Simulation summary

With r2SCAN+U+rVV10, we obtain for TiO(SO3) (I-4) a formation energy of -2.2 eV/atom.

With r2SCAN, we obtain for δ-Ni2Al3 a formation energy of -0.6 eV/atom. In the lab, it shows a formation enthalpy of -282.4 kJ/mol (hexagonal, 298 K).

With r2SCAN, we obtain for monoclinic Al1 Cd1 F7 Sr1 (P21/c) a formation energy of -3.6 eV/atom.

With r2SCAN+U, we obtain for Mg4CoFe10O20 (C2/c) a formation energy of -2.0 eV/atom.

Calculations on orthorhombic Br1 C1 Na2 (Immm) with r2SCAN yield a formation energy of -0.7 eV/atom.

With r2SCAN, we obtain for witherite (BaCO3) (Pnma) a formation energy of -2.4 eV/atom. Experimentally, it has a formation enthalpy of -1216 kJ/mol (298 K).

Calculations on orthorhombic Fe1 Ni1 O4 V1 (Imma) with r2SCAN+U yield a formation energy of -1.8 eV/atom.

With r2SCAN+rVV10, we obtain for tetragonal Hf1 La1 O5 Sb1 (P-4) a formation energy of -3.1 eV/atom.

With r2SCAN+U, we obtain for orthorhombic Co1 Li1 Mn2 O8 Zn2 (Cmc21) a formation energy of -1.8 eV/atom.

With r2SCAN, we obtain for Si2ON2 (Cmc21) a formation energy of -1.8 eV/atom. Measurements on Si2ON2 (Cmc21) find a formation enthalpy of -887.5 kJ/mol (sinoite, 298.15 K).

Calculations on tetragonal Cu2 Mg1 S5 Y2 (I4/mmm) with r2SCAN+rVV10 yield a formation energy of -1.5 eV/atom.

Calculations on orthorhombic Cu2 Ni1 S5 W1 (Ibam) with HSE06+D3 yield a formation energy of -0.4 eV/atom.

With r2SCAN, we obtain for Sn5Ge4 (P-3m1) a formation energy of 0.0 eV/atom.

With r2SCAN+rVV10, we obtain for trigonal Ag4 Ba1 Bi4 Sr3 (P-3m1) a formation energy of -0.7 eV/atom.

Calculations on BaBiSnF7 (P-1) with r2SCAN yield a formation energy of -3.0 eV/atom.

Calculations on tetragonal Ti2MnC2H (P4/nmm) with r2SCAN yield a formation energy of -0.7 eV/atom.

Calculations on trigonal Be1 Mn7 Zr4 (P-3m1) with r2SCAN yield a formation energy of -0.1 eV/atom.

Calculations on rhombohedral Ba2 Co6 O14 Pt3 (R-3m) with r2SCAN+U yield a formation energy of -1.3 eV/atom.

With r2SCAN, we obtain for orthorhombic Fe5 Ni5 Si6 (Amm2) a formation energy of -0.4 eV/atom.

With r2SCAN+rVV10, we obtain for orthorhombic Ag1 B1 Se2 (Pna21) a formation energy of -0.1 eV/atom.

With r2SCAN+U, we obtain for trigonal Co3 Cu1 O4 (P-3m1) a formation energy of -1.1 eV/atom.

Calculations on orthorhombic Mg1 Se1 Sn1 (Cmcm) with r2SCAN+rVV10 yield a formation energy of -0.9 eV/atom.

Calculations on orthorhombic Be1 Mg1 O2 (Cmc21) with r2SCAN yield a formation energy of -2.9 eV/atom.

Calculations on rhombohedral As1 Te2 Tl1 (R-3m) with r2SCAN+rVV10 yield a formation energy of -0.1 eV/atom.

Calculations on rhombohedral F1 Ir2 O3 (R-3m) with r2SCAN yield a formation energy of -0.7 eV/atom.

Calculations on triclinic MgSO3·5H2O (P1) with r2SCAN+rVV10 yield a formation energy of -1.3 eV/atom.

Calculations on A15 trimolybdenum silicide with r2SCAN yield a formation energy of -0.3 eV/atom. Experiment gives it a formation enthalpy of -125.2 kJ/mol (298 K, combustion calorimetry).

With r2SCAN, we obtain for cubic Al1 Au1 Li1 Sc1 (F-43m) a formation energy of -0.7 eV/atom.

With r2SCAN+rVV10, we obtain for Ag4Se (P21) a formation energy of -0.1 eV/atom.

Calculations on orthorhombic Bi1 O5 Rh1 Zn2 (Cmcm) with r2SCAN+rVV10 yield a formation energy of -1.3 eV/atom.

Calculations on orthorhombic Al1 Ge5 (Pmm2) with r2SCAN yield a formation energy of 0.0 eV/atom.

Calculations on orthorhombic Co2 O8 Si3 (I212121) with r2SCAN yield a formation energy of -2.4 eV/atom.